Q: What does r²SCAN, for the best-conducting or the mean polarisation give for BaHg2Tl6 in P-31m (wavelength: 633, thickness: 10)?
A: The energy of the lowest-lying plasmon mode for the most conducting or the mean polarization is 10.13 eV.

Q: What does r2SCAN give for Tl₄Sm₂Na₃ in No. 164?
A: The crystallographic density Dx is 7.85 g/cm³, the E_compound − E_competing phases is 49 meV/atom and the Fermi-level density of states is 0.45 per eV per atom.

Task: estimate the r²SCAN+rVV10 result for Al2SbP in I-42d.
Answer: heat of formation -0.45 eV/atom

Task: estimate the r2SCAN result for BS₂ (boron disulfide) in No. 14.
Answer: crystallographic density Dx 1.88 g/cm³, E_compound − E_competing phases -48 meV/atom and E_coh 4.49 eV/atom
When BS2 (phase not stated) is measured, the density is 1.55 g/cm³ (298 K).

Q: What does r2SCAN give for La3Si6N11 in P4bm?
A: The effective mass of electrons is 2.61 m_e.

Q: What does HSE06 give for Zr₂LiTe₂S in No. 166?
A: The crystallographic density Dx is 6.00 g/cm³.

Q: What does r²SCAN+rVV10 give for GaAg₂Se₂I in No. 119?
A: The electron density-of-states effective mass is 0.11 m_e, the lightest principal electron mass is 0.10 m_e, the m*e along the heaviest axis is 0.18 m_e, the interband spacing to the next-higher band at the electron band edge is 1.86 eV, the hole density-of-states effective mass is 1.65 m_e and the minimum eigenvalue of the hole effective-mass tensor is 0.69 m_e.

Task: estimate the r2SCAN result for Na3As-type sodium antimonide.
Answer: crystallographic density Dx 2.72 g/cm³, E_compound − E_competing phases -88 meV/atom and E_coh 2.02 eV/atom
In experiments on it, the density is 2.67 g/cm³ (hexagonal, calculated density).

Q: What does r2SCAN give for CdAs₂O₆ (cadmium metaarsenate) in No. 162?
A: The heat of formation is -1.40 eV/atom.

Q: What does r²SCAN, of the electrons alone, at long wavelengths give for InPb₂LiS₄ in No. 12?
A: The linear birefringence is 0.240 and the refractive index (RI) is 3.007.

Q: What does r²SCAN+D4 give for LuTeCl in No. 59?
A: The theoretical EP at the smallest direct gap is 0.00 eV.

Q: What does r²SCAN, on the structure from r²SCAN, of the electrons alone, at long wavelengths give for Pa₇LiAs₄S₁₂ in No. 1?
A: The refractive index from the r2SCAN meta-GGA is 3.649 and the r2SCAN birefringence is 0.247.

Q: What does r²SCAN+rVV10 give for NiAs-type scandium monotelluride?
A: The heat of formation is -1.36 eV/atom.

Task: estimate the PBEsol, at 300 K with vibrations result for Pb₄Tm₂NaK in No. 123.
Answer: mean atomic volume at T = 300 K from the PBEsol functional with lattice vibrations 29.11 Å³/atom

Task: estimate the PBEsol result for BaYTe2 in P63/mmc.
Answer: heat of formation -1.57 eV/atom

Q: What does r²SCAN+rVV10 give for ilmenite-type magnesium metagermanate in No. 148?
A: The net magnetic moment μ is 0.00 μB/atom.

Q: What does r²SCAN+rVV10 give for InTlSiS₄ in No. 23?
A: The crystallographic density Dx is 4.27 g/cm³, the E_compound − E_competing phases is 25 meV/atom and the E_coh is 3.88 eV/atom.
Experimentally, InTlSiS4 (orthorhombic) has a density of 4.34 g/cm³ (calculated from lattice parameters).

Q: What does r²SCAN+rVV10 give for ZrRe in Pm-3m?
A: The width of the spectral range with hyperbolic behavior is 0.00 eV, the CIELAB chroma is 6, the CIELAB lightness is 70, the redness (a*) is -3, the b* component in CIE L*a*b* color space is -5 and the lowest plasma energy Ep over electric-field directions is 7.86 eV.

Task: estimate the a learned potential, quasi-harmonic to first order, on a structure that the potential relaxed and DFT didn't result for GaHo₂Ge₂ in No. 127.
Answer: MLIP-predicted CLTE at T = 300 K, averaged over the three axes 15.4 ppm/°C, mean Grüneisen constant at 300 K using a machine-learned force field 1.78, thermal pressure coefficient at 300 K from a machine-learning potential 3.40 MPa/K, axial thermal expansivity along a at T = 300 K using a machine-learned force field 21.4 ppm/°C, linear thermal expansion coefficient along the b axis at 300 K from a machine-learned potential 21.4 ppm/°C and axial thermal expansivity (1/c)(dc/dT) at 300 K from an ML potential 3.4 ppm/°C

Q: What does r2SCAN give for palmierite-type potassium strontium sulfate?
A: The net magnetic moment μ is 0.00 μB/atom.

Task: estimate the HSE06+D3 result for YCuTe2 in P63mc.
Answer: heat of formation -1.08 eV/atom

Q: What does r²SCAN+rVV10 give for LuRb₃P₂ in No. 72?
A: The heat of formation is -0.80 eV/atom.

Task: estimate the r²SCAN+rVV10 result for SrHgI in P4/nmm.
Answer: crystallographic density Dx 6.72 g/cm³, E_compound − E_competing phases 139 meV/atom, E_coh 2.50 eV/atom and Fermi-level density of states 0.38 per eV per atom

Q: What does r2SCAN give for Y2Ir in Pbcm?
A: The signed spin polarisation of the current (majority +, minority −) is 0.0 %, the ωp,min over all directions is 2.23 eV, the highest Drude plasma frequency along any direction is 2.82 eV, the ρλ is 22.0 10⁻¹⁶ Ω m², the resistivity × electron MFP, best axis is 18.1 10⁻¹⁶ Ω m² and the ρλ along the worst axis is 27.4 10⁻¹⁶ Ω m².

Q: What does crystal optics for second-harmonic generation (r²SCAN's bands, shifted to HSE06's gap) give for LiHgBF₆ in No. 1 (wavelength: 532)?
A: The birefringence at a wavelength of 532 nm is 0.081 and the minimum phase-matchable wavelength is 213 nm.

Q: What does HSE06 give for Ga₃InTeSe₃ in No. 160?
A: The theoretical smallest direct band-gap energy Eg,dir is 1.45 eV.

Task: estimate the r2SCAN result for NaTaO3 in R3m.
Answer: crystallographic density Dx 6.81 g/cm³ and E_compound − E_competing phases 15 meV/atom
In experiments on NaTaO3 (perovskite type, Pnma), the density is 7.119 g/cm³ (X-ray cell volume).

Q: What does HSE06 give for NbBiBa₂O₆ in No. 225?
A: The theoretical energy band gap is 3.24 eV.
In experiments on NbBiBa2O6 (double perovskite, R-3), the band gap is 2.8 eV (film, 300 K, UV-vis-NIR absorption).

Q: What does phonons alone in r²SCAN, at 300 K give for shandite Pb₂Ni₃S₂?
A: The r2SCAN electron mean free path at 300 K is 7.2 nm.

Task: estimate the r²SCAN, of the electrons alone, at long wavelengths result for CsBe₄B₃O₉ in No. 62.
Answer: refractive index (RI) 1.613 and linear birefringence 0.043

Q: What does r2SCAN give for Nb2O in P-31m?
A: The average volume per atom is 13.7 Å³/atom.

Task: estimate the r2SCAN result for HgMoO4 in I41/a.
Answer: effective hole mass mh* along the direction of largest mass 8.38 m_e, separation ΔE between the top valence band and the next lower band at the hole band edge 0.32 eV, minimum CB to CB+1 separation ΔE_min around the CBM 0.12 eV and smallest energy separation to the next band among states near the valence band maximum 0.00 eV